Calculated properties

Within PBEsol, Sr2SnZrO6 in P4/mmm is found to have a density of 5.798 g/cm³, a mean distance to the nearest neighbour of 2.207 Å, a lattice constant a of 4.111 Å, a lattice constant c of 8.154 Å and a mean distance from the Sn site to its 6 nearest neighbours of 2.043 Å. Within GFN1-xTB (tight binding), GeSi₂ in P-3m1 (+1.2% uniaxial strain along [1-100]) is found to have a volume of 23 Å³/atom. Within PET-OMat-S (machine-learned potential), Sn₂GeSi in R3m (+3.6% biaxial strain in the (0001) plane) is found to have an energy relative to the unstrained cell of 24.16 meV/atom and a mean in-plane stress, positive in tension of 3.481 GPa. Within PBEsol, Al₄SbAs₃ in P-43m is found to have a bulk modulus of 67 GPa. Within non-SCC DFTB (tight binding), rutile-type SiO₂ (at 9 GPa) is found to have a volume of 7 Å³/atom. In the lab, SiO2 (P42/mnm) at ambient pressure shows a volume of 7.75 Å³/atom (diffraction). Within HSE06, MgGaAlSe₄ in I-4 (at 2 GPa) is found to have a computed smallest direct gap of 3.452 eV. PdIn in Pm-3m (-1.5% uniaxial strain along [001]) was studied in r2SCAN, where its volume equals 17 Å³/atom. Within PBE, ScNbGa₄ in F222 (remark: doubtful: it includes the strain energy of another functional's geometry) is found to have a formation energy of -0.2 eV/atom. Within PBEsol, KFeZr₂O₆ in P4/mmm is found to have a density of 4.612 g/cm³, a mean distance to the nearest neighbour of 2.186 Å, a lattice constant a of 4.047 Å, a lattice constant c of 8.209 Å and a mean distance from the Fe site to its 12 nearest neighbours of 2.701 Å. K2NaAlF6 in Fm-3m (+1.5% biaxial strain in the (111) plane) was studied in PBE, where its lowest optical phonon at the zone centre (negative if imaginary) equals 34.08 cm⁻¹, its mean electronic relative permittivity equals 1.955, its long-wavelength refractive index (mean over directions) equals 1.398 and its birefringence (extraordinary less ordinary index) equals 0.000. Experimentally, unstrained K2NaAlF6 (elpasolite, Fm-3m) has a refractive index of 1.376 (at 589 nm). Within PBE0@PBE, HfZrO4 in P-4m2 (-1.6% biaxial strain in the (110) plane) is found to have a computed band gap of 6.9 eV. Within PET-OMat-S (machine-learned potential), NiSi in Pmmn (+1.2% uniaxial strain along [010]) is found to have a lowest optical phonon at the zone centre (negative if imaginary) of 182.0 cm⁻¹. SiSn in Pmma (+0.75% biaxial strain in the (001) plane) was studied in PET-MAD-S 1.6 (machine-learned potential), where its volume equals 27 Å³/atom. InGaAlN₃ in I4mm was studied in PBE, where its lattice constant a equals 2.963 Å, its lattice constant c equals 15.34 Å, its density equals 6.250 g/cm³ and its mean distance to the nearest neighbour equals 2.016 Å. Pb3CdSe4 in C2/m was studied in r2SCAN (remark: doubtful), where its electron effective mass equals 0.23 m_e. Pb₂TiSnO₆ in I4mm (at 3 GPa) was studied in PET-OMat-S (machine-learned potential) (remark: doubtful: the cell's symmetry or starting geometry may have kept it from a lower structure), where its volume equals 14 Å³/atom. Within rev-vdW-DF2, PdMoSe₄ in P2/m is found to have a density of states within about 0.2 eV of the Fermi level of 0.685 states/eV per atom. KTiSe2 in R3m (-4.5% biaxial strain in the (0001) plane) was studied in LDA, where its magnetic moment equals 0.0 μB/atom. Within LDA, MgGeN2 in P3m1 (at 4 GPa) is found to have a computed smallest direct gap of 0.292 eV. Experimentally, MgGeN2 (Pna21) has a band gap of 4.28 eV (film, optical transmittance). Nb₂SSe₂Te in P3m1 (P3m1 order with 8% unlike pairs) was studied in LDA, where its density of states within about 0.4 eV of the Fermi level equals 0.786 states/eV per atom. Within LDA, MgSiO₃ in Pbcn (+2.4% biaxial strain in the (001) plane) is found to have a lattice constant a of 9.430 Å, a lattice constant b of 8.827 Å, a lattice constant c of 5.207 Å, a density of 3.077 g/cm³, a mean distance to the nearest neighbour of 1.702 Å and a shortest distance from Si to its first shell of neighbours of 1.603 Å. Experiment gives MgSiO3 (Pbcn) a = 9.257, b = 8.739, c = 5.319 Å (298 K, diffraction, on the paper's own axes). Experiment gives unstrained MgSiO3 (protoenstatite, Pbcn) a density of 3.1 g/cm³ (theoretical density). Fe₂Cu₂InAl in P-6m2 (at 5 GPa) was studied in PW91, where its density of states at the Fermi level equals 0.998 states/eV per atom, its spin polarisation near the Fermi level equals -64.94 % and its largest spin moment on one atom equals 2.222 μB. Li₈VO₆ in R-3 was studied in r2SCAN, where its largest spin moment on one atom equals 1.000 μB. 4H-Ge in P63/mmc (+4.5% biaxial strain in the (0001) plane) was studied in PBE, where its energy relative to the unstrained cell equals 38.77 meV/atom and its mean in-plane stress, positive in tension equals 5.395 GPa. Within MACE-MPA-0 (machine-learned potential), Pb₃Cd₂Se₅ in C2/m (+2% biaxial strain in the (001) plane) is found to have an energy relative to the unstrained cell of 5.676 meV/atom and a mean in-plane stress, positive in tension of 1.609 GPa. Within vdW-DF-cx, Mg₂SiGeO₆ in R3 is found to have an electron effective mass of 0.40 m_e. Within HSE03, an ultrathin sheet of MoSe₂ (+0.5% uniaxial strain along a shortest lattice vector) is found to have an electron affinity of 3.9 eV. Within PBEsol+U, rock-salt VO (+3% biaxial strain in the (110) plane) is found to have a largest spin moment on one atom of 2.384 μB. Mo₃Fe₃Ge₂ in Pmmm (-1.5% uniaxial strain along [100]) was studied in PBE, where its longest distance from Mo to its first shell of neighbours equals 2.938 Å and its mean transverse strain equals 0.643 %. Within PBE+D3(BJ), Hf₄S₅Te₃ in Pm is found to have a shortest distance from Hf to its first shell of neighbours of 2.506 Å and a longest distance from Hf to its first shell of neighbours of 2.887 Å. Within r2SCAN, Ti₃W₂Al₁₁ in P4mm is found to have a computed band gap of 0.0 eV. NiCuZn₂ in Pmmm (-1.2% biaxial strain in the (010) plane) was studied in PET-OMat-S (machine-learned potential), where its energy relative to the unstrained cell equals 0.554 meV/atom and its mean in-plane stress, positive in tension equals -0.700 GPa.